BiVO$_4$ (No. 63) was studied in optPBE-vdW, where its onset of the high-absorption region (α ≥ 10/μm) equals 2.698 eV, its reflectance at 589 nm equals 20.41 %, its RI at 589 nm equals 2.648, its optical extinction coefficient at a wavelength of 589 nm equals 0.003, its RI at 193 nm equals 1.827 and its optical extinction coefficient at a wavelength of 193 nm equals 2.020. Experimentally, BiVO4 (phase not stated) has a refractive index of 2.45 (at 670 nm, mean index).
Rb$_2$SrCdAs$_2$ (No. 115) was studied in WC, where its hole conductivity effective mass (directional harmonic mean) equals 0.868 m₀.
Within PET-OMAD-S (machine-learned potential), Pd$_2$GaPb$_3$ (No. 42) is found to have a formation energy per atom of -0.21 eV per atom.
TiMoSe2Te2 (P3m1) (+2.4% biaxial strain in the (0001) plane, other dimensions held) was studied in r²SCAN+rVV10, where its ΔE vs. the undeformed cell equals 13.21 meV/atom and its ⟨σ$_∥$⟩ (tension positive) equals 3.659 GPa.
Within r2SCAN, Ba$_2$Si$_3$O$_8$ (No. 4) (-1.5% biaxial strain in the (001) plane) is found to have a cell volume per atom of 15.4 Å^3/atom. When unstrained Ba2Si3O8 (P21) is measured, the volume is 15.67 Å³/atom (diffraction).
MgGa$_2$S$_2$Se$_2$ (No. 1) was studied in LC-ωPBE, where its cell volume per atom equals 23.3 Å^3/atom.
Within PBEsol, BaNi$_3$Si (No. 129) is found to have an average DOS within approximately ±0.2 eV of the Fermi level of 0.765 states/eV per atom, a Voigt–Reuss–Hill shear modulus of 33.63 GPa, an isotropic Young's modulus in the Voigt–Reuss–Hill (VRH) scheme of 90.42 GPa, a single-crystal elastic constant C11 of 111.0 GPa, a single-crystal elastic constant C12 of 83.78 GPa and a single-crystal elastic constant C13 of 84.11 GPa.
Ta$_2$Nb$_3$ (No. 139) was studied in HSEsol, where its bulk modulus K equals 199 GPa.
Within PBEsol, Nb$_2$P$_3$ (No. 12) is found to have an average DOS within approximately ±0.2 eV of the Fermi level of 0.439 states/eV per atom.
Within PBEsol, Cd$_2$HfZrN$_4$ (No. 65) is found to have a computed band gap E$_g$ of 0.00 eV.
B2 HfRu (+3% uniaxial strain along [111], other dimensions held) was studied in PET-MAD-S 1.6 (machine-learned potential), where its lowest optical-branch frequency at the BZ center (negative for an imaginary mode) equals 136.7 cm^-1.
Within r2SCAN, B4N2PAs (Cm) (on the lattice of B4N2PSb) is found to have a mean nearest-neighbour distance of 1.604 Å and a ⟨d⟩ from the As site to its 3 NNs of 2.127 Å.
Within HSE06+D3, C$_{10}$H$_6$S$_2$ (No. 2) (at 0.5 GPa) is found to have a computed band gap E$_g$ of 3.27 eV.
Within r2SCAN, rhombohedral ZnB2SiO6 (R-3) is found to have a density ρ of 4.253 g cm⁻³, a mean nearest-neighbour distance of 1.494 Å, an a of 4.504 Å, a cell length c of 14.07 Å and a ⟨d⟩ from the Zn site to its 6 NNs of 2.136 Å.
Within r2SCAN, ScPbIO$_6$ (No. 149) is found to have a formation energy per atom of -1.66 eV per atom.
C11H24Cl6Al2Te2 (P-1) was studied in PET-MAD-S 1.6 (machine-learned potential) (remark: doubtful: it includes the strain energy of another functional's geometry), where its formation energy per atom equals -0.42 eV per atom.